Computed values

Formula	Symmetry	System	Method	Remark	E_form [eV per atom]	experiment
cubic Al₈FeRu₃Ti₄	P-43m, cubic	-	HSE06	-	-0.54	-
monoclinic ordered In₀.₂₅Al₀.₃₇₅Ga₀.₃₇₅P₀.₇₅Sb₀.₂₅	Cm, monoclinic	-	r2SCAN	-	-0.39	-
orthorhombic CdCu₂SiTe₄	Aem2, orthorhombic	-	OFR2	doubtful: it includes the strain energy of another functional's geometry	-0.11	-
orthorhombic S₂Sc₄Ta	Cmcm, orthorhombic	-	HSE06	-	-0.95	-
CsInBr3	R-3	-	LDA	doubtful: it includes the strain energy of another functional's geometry	-1.62	-
rhombohedral Cr₇Mo₆	R-3m, rhombohedral	-	LDA	doubtful: it includes the strain energy of another functional's geometry	0.10	-
hexagonal Ge₂W	P6₂22, hexagonal	-	optB88-vdW	-	0.23	-
Ba2BiSbO6	C2/m	-	PBEsol	-	-2.11	-
cubic BiSb₃Y₄	Pm-3m, cubic	-	PET-OMat-S (machine-learned potential)	-	-1.09	-
tetragonal Se₄V₅	I4/m, tetragonal	-	MACE-MPA-0 (machine-learned potential)	-	-0.62	-
orthorhombic ordered Cd₀.₄Zn₀.₆S₀.₄Se₀.₆	Imm2, orthorhombic	-	PET-OMAD-S+D3(BJ) (machine-learned potential)	-	-0.63	-
TaSnPt2Se8	Pm	sheet, 1 layer	r2SCAN	doubtful: it includes the strain energy of another functional's geometry	-0.51	-
NbW2SSe5	Cm	-	r2SCAN+D3(BJ)	-	-0.79	-
SrCu2O2	I41/amd	-	HSE06	-	-1.47	-
Ni5Pd3Au6Al2	C2	-	PBEsol	-	-0.22	-
monoclinic AgB₂BaS₆Sr	Cm, monoclinic	-	r2SCAN+D3(BJ)	-	-1.23	-
TiCu4	Pnma	-	PET-OMAD-S (machine-learned potential)	-	-0.10	formation enthalpy = -27.65 kJ/mol (calorimetry)
Al3PAs2	Imm2	-	MACE-MPA-0+D3(BJ) (machine-learned potential)	-	-0.48	-
AgAuPdSn	F-43m	-	rev-vdW-DF2	doubtful: it includes the strain energy of another functional's geometry	-0.22	-
SiGe3	I-42d	-	vdW-DF3-opt1	doubtful: it includes the strain energy of another functional's geometry	0.01	-
Sn4Ge6S2Te7Se	Pm	-	optB86b-vdW	-	-0.26	-
HfMo2Ti2S5Se5	Cm	-	HSE06	doubtful: it includes the strain energy of another functional's geometry	-1.04	-
monoclinic BaGaO₅Ta	C2/c, monoclinic	-	PBEsol	-	-2.73	-
orthorhombic Ag₅IrNi₆	Immm, orthorhombic	-	optPBE-vdW	doubtful: it includes the strain energy of another functional's geometry	0.28	-